First-principles data

When InSmBa$_{2}$Te$_{5}$ (Cmc2$_{1}$, no. 36) is calculated with LAK (remark: 4f levels left out), the theoretical E$_{gap}$ is 1.20 eV.
We ran PBE0 on Cd$_{4}$As$_{2}$I$_{3}$ (Pa$\bar{3}$, no. 205) and found that its theoretical E$_{gap}$ is 2.71 eV.
We ran PBE+D3 on InCl3 (C2/m) and found that its theoretical E$_{gap}$ is 3.39 eV.
We ran r2SCANh on cubic GeTe (Fm$\bar{3}$m, no. 225) and found that its theoretical E$_{gap}$ is 0.41 eV. When GeTe (amorphous) is measured, the optical gap is 0.7 eV (298 K, Tauc gap).
When CuBa$_{2}$TeO$_{6}$ (C2/m, no. 12) (single point on the r2SCAN geometry) is calculated with HSE06, the theoretical E$_{gap}$ is 3.47 eV.
When CdTbCsSe$_{3}$ (Cmcm, no. 63) (structure relaxed with r2SCAN+rVV10) is calculated with mBJ (remark: 4f levels left out), the theoretical E$_{gap}$ is 3.14 eV. As measured, it has a band gap of 2.67 eV (single crystal, (010) face).
We ran an optimally tuned hybrid with spin-orbit coupling on kesterite-type SnZnCu$_{2}$S$_{4}$ (single point on the r2SCAN geometry) and found that its theoretical E$_{gap}$ is 1.37 eV.
We ran B3LYP on CsLiSO4 (Pnma) and found that its theoretical E$_{gap}$ is 7.11 eV.
We ran HSE06 on m-GaTe and found that its theoretical E$_{gap}$ is 1.97 eV. Measurements on GaTe (C2/m) find a band gap of 1.66 eV (298 K).
When cubic perovskite CoRbF$_{3}$ is calculated with PBE0, the theoretical E$_{gap}$ is 5.93 eV.
We ran rev-vdW-DF2 on PbCl2-type ThS2 (Pnma) and found that its theoretical E$_{gap}$ is 0.89 eV.
We ran rev-vdW-DF2 on SrB$_{4}$O$_{7}$ (Pmn2$_{1}$, no. 31) and found that its theoretical E$_{gap}$ is 7.27 eV. In the lab, it shows an optical gap of 10.33 eV (orthorhombic Pmn21, optical absorption edge).